1. Sn4As3 (R-3m): PBE+D3 unit-cell edge length a 4.093 Å, c-axis lattice parameter 35.957 Å; vs measured: a = 4.087, c = 36.045 Å (X-ray diffraction)
2. rutile titanium dioxide: DFT (PBE) unit-cell edge length a 4.644 Å, c-axis lattice parameter 2.964 Å; vs measured: a = 4.584, c = 2.953 Å (rutile)
3. A15 niobium-tin: PBE0 volume 18 A^3/atom; vs measured: volume 18.42 Å³/atom (diffraction)
4. Mn2Al3Si3O14H3 (P21/m, No. 11): LAK polycrystalline shear modulus G 84.0 GPa, aggregate Young's modulus 211 GPa, isotropic Poisson's ratio 0.257, second-order elastic constant C11 234 GPa, second-order elastic constant C12 92.2 GPa, second-order elastic constant C13 89.4 GPa